Calculated properties

Co4Ni2Pd3 (space group Immm) / DFT-PBEsol / volume 12.0 Å^3/atom
TaNbN2 (space group Cm), P = 6 GPa / DFT (r2SCAN) / DOS within ~0.2 eV of EF 0.242 states/eV per atom
GeMg4O5 (space group I4/mmm), P = 10 GPa / DFT-PBEsol (remark: doubtful) / optical reflectance for 589 nm light 14.46 % / extinction coefficient at 589 nm 0.476
MnCo2Ga3 (space group P4/mmm) / SevenNet-0 (machine-learned potential) (remark: doubtful: it relaxed to a cell whose proportions differ from the given one's by over 8%) / bulk modulus B0 122 GPa
In3Al2As5 (space group R3m), lattice parameters set to In3Al2Sb5 values / DFT-PBEsol / calculated bandgap 0.00 eV
perovskite SrFeO3 / WC / DOS within ~0.2 eV of EF 0.214 states/eV per atom / spin polarization near EF -23.95 % / maximum atom-resolved spin moment 2.895 μB; vs experiment: ordered moment = 2.96 μB (for Fe, at 2 K, by neutron diffraction, on a single crystal)
MoWCoNi2Si4 (space group C2) / BEEF-vdW / volume 14.3 Å^3/atom
GeSeTe, sheet / SevenNet-0 (machine-learned potential) / softest optical mode frequency at q = 0 (negative if unstable) 61.95 1/cm
double perovskite Cs2NaYBr6 / BLYP / volume 38.7 Å^3/atom; vs experiment: volume = 36.12 Å³/atom (diffraction)
I (space group I4/mmm), at 4 GPa / GAM / DOS within ~0.2 eV of EF 0.477 states/eV per atom / mean Fermi velocity ⟨vF⟩ 12.56 10⁵ m/s
Ta3Si4Ge2 (space group C2), lattice parameters set to V3Si4Ge2 values / DFT (r2SCAN) / average nearest-neighbour interatomic distance 2.490 Å / mean distance d_avg of the 10 nearest atoms from the Ta site 2.611 Å
CH7F5N6O2S (space group P-1) / DFT (LDA) (remark: doubtful) / me* 4.41 mₑ